Computed values

formula & space group & system & functional & remark & result & experiment \\
\hline
Ga2AlInAs3Sb & Cm, No. 8 & - & N12 & doubtful: it includes the strain energy of another functional's geometry & enthalpy of mixing ΔH_mix from the Cmm2 end members Ga2Al2As3Sb and Ga2In2As3Sb 5.408 meV per atom & - \\
RbAu2AsS4 & I222 & - & hybrid DFT (HSE06) & - & computed largest gap near EF 2.370 eV; computed occupied-unoccupied gap 2.370 eV & - \\
AgZn2GaS4 & - & (100) thin film, ~11 Å slab cut parallel to {110} of the tetragonal parent structure, with O occupying the outermost S sites & DFT (r2SCAN) & - & E_vac − E_VBM 6.67 eV & - \\
K2ZnO2 & Ibam & neutral Kr interstitial, 30-atom cell, from the pure elements & DFT-PBEsol & - & formation enthalpy 2.80 eV & - \\
CdZn3Se4 & Amm2, No. 38 & - & DFT (LDA) & - & computed largest gap near EF 0.676 eV; computed occupied-unoccupied gap 0.676 eV & CdZn3Se4 (alloy, F-43m): band gap 2.46 eV (film, 15 K, photoluminescence) \\
CdHg3Te4 & Amm2 & In substituting for Hg (site 1 of 2), 1 in 12 & DFT (r2SCAN) & - & computed occupied-unoccupied gap 0.000 eV & - \\
Pt5SSe4Te5 & P3m1, No. 156 & - & hybrid DFT (HSE06) & - & electronic density of states near the Fermi level (within about 0.4 eV) 0.289 states/eV per atom & - \\
NaCl-type GaTe & - & (001)-oriented surface, 17.4 Å slab & SCAN & - & E_vac − EF 4.65 eV & - \\
Ru4RhAl5 & P4/m, No. 83 & (101)-oriented surface, 10.8 Å slab & N12 & - & computed band gap 0.00 eV & - \\
HfPd2Cu & P4/mmm, No. 123 & - & DFT-PBEsol & - & enthalpy of formation -0.57 eV atom⁻¹ & - \\
Co9B2Si4 & I-42m, No. 121 & - & r2SCAN+rVV10 & - & electronic density of states near the Fermi level (within about 0.4 eV) 0.453 states/eV per atom; spin polarization ratio near the Fermi energy -17.01 %; maximum spin magnetic moment on a single atom 0.864 Bohr magnetons & - \\
Ta5Si3 & Fmmm, No. 69 & indium-on-tantalum substitution (11-fold site), 1 out of 20 & HISS & - & electronic density of states near the Fermi level (within about 0.4 eV) 0.259 states/eV per atom & - \\
H-type La2Si2O7 & - & neutral lanthanum vacancy (site 2 of 4), 44 atoms/cell & DFT (r2SCAN) & - & mean outward relaxation of the nearest neighbours around the defect 0.164 Å; maximum displacement of a host atom from its unrelaxed position 0.492 Å & - \\
Ga4Al2PAs5 & Pm, No. 6 & neutral copper at an interstitial site, 24-site supercell, all Δμ = 0 relative to the elemental phases & DFT (r2SCAN) & - & formation enthalpy 2.27 eV & - \\
K2CaMgAs2 & P-4m2, No. 115 & tin-on-arsenic substitution, 1 out of 8 & PBEsol+D3 & doubtful: it includes the strain energy of another functional's geometry & substitution energy 2.12 eV & - \\
Ag3SbS2Se2 & C2, No. 5 & tellurium-on-sulfur substitution, 1 out of 8 & DFT (r2SCAN) & - & unit-cell edge length a 13.01 Å; cell length b 6.047 Å; unit-cell parameter c 5.929 Å; average bond length at the dopant site (4 nearest neighbors) 2.784 Å; relative change in volume per atom 1.242 % & - \\
Cu2CdAlTe4 & Fmm2, No. 42 & - & DFT-PBEsol & - & computed band gap 0.00 eV & - \\
La6Co2N & C2/m & (110) surface, 11.2 Å film & r2SCAN+rVV10+SOC & - & electronic density of states near the Fermi level (within about 0.2 eV) 0.955 states/eV per atom & - \\
TiGe2O6 & C222 & - & DFT-PBEsol & doubtful & mean nearest-neighbour distance 1.747 Å; average distance from Ge to its 4 nearest neighbors 1.741 Å & - \\
Cs2FeF4 & I4/mmm, No. 139 & - & DFT-PBEsol & - & V/N 19.1 Å³/atom & - \\
PtPd8Zn2 & C2/m, No. 12 & (100)-oriented surface, 20.1 Å slab & DFT (r2SCAN) & - & E_vac − EF 4.60 eV & - \\
Hf2Pd2Cu2InGa & P-4m2, No. 115 & neutral nitrogen at an interstitial site, 32 atoms/cell & DFT (r2SCAN) & - & electronic density of states near the Fermi level (within about 0.4 eV) 0.320 states/eV per atom & - \\
Li2BaMg2Si2 & R-3m, No. 166 & (10-10)-oriented surface, 6.5 Å slab & DFT (r2SCAN) & - & E_vac − EF 3.15 eV & - \\
HfTiC2 & Pmmn & - & DFT (r2SCAN) & - & computed band gap 0.00 eV & - \\
RuCoNiAl & - & (100) thin film, t ≈ 7 Å, outermost Al atoms replaced with Pt & vdW-DF-C09 & - & computed band gap 0.00 eV & - \\
LaRhSb2 & P4/nmm, No. 129 & - & DFT-PBEsol & - & bulk modulus 79 GPa & - \\
Hf2TiS4Se2 & P-3m1 & As substituting for Se, 1 in 8 & HSE06+D3(BJ) & doubtful: it includes the strain energy of another functional's geometry & substitution energy 2.46 eV & - \\
Cd7Se2Te5 & R3m, No. 160 & gold-on-cadmium substitution (site 4 of 7), 1 out of 21 & hybrid DFT (HSE06) & doubtful & net spin magnetisation per cell 0.000 Bohr magnetons; maximum spin magnetic moment on a single atom 0.000 Bohr magnetons & - \\
CdHg2S3 & Cmc21, No. 36 & - & Stillinger-Weber (force field) & - & lowest zone-centre optic mode frequency (negative when imaginary) 63.69 cm⁻¹ & - \\
Mg2PdIn & P4/mmm & - & r2SCAN-L & doubtful: the cell and its end members may not have kept one structure & enthalpy of mixing ΔH_mix from the Pm-3m end members Pd3In and Mg3In -162.7 meV per atom & - \\
Ni7Au2 & P-31m & Cu substituting for Ni (next to 6 Au and 6 Ni), 1 in 21 & hybrid DFT (HSE06) & - & electronic density of states near the Fermi level (within about 0.4 eV) 0.299 states/eV per atom; spin polarization ratio near the Fermi energy -41.39 %; net spin magnetisation per cell 17.3 Bohr magnetons; maximum spin magnetic moment on a single atom 0.965 Bohr magnetons & - \\
TlZnCl3 & C2/m, No. 12 & - & PET-MAD-S 1.6 (machine-learned potential) & - & V/N 28.0 Å³/atom & - \\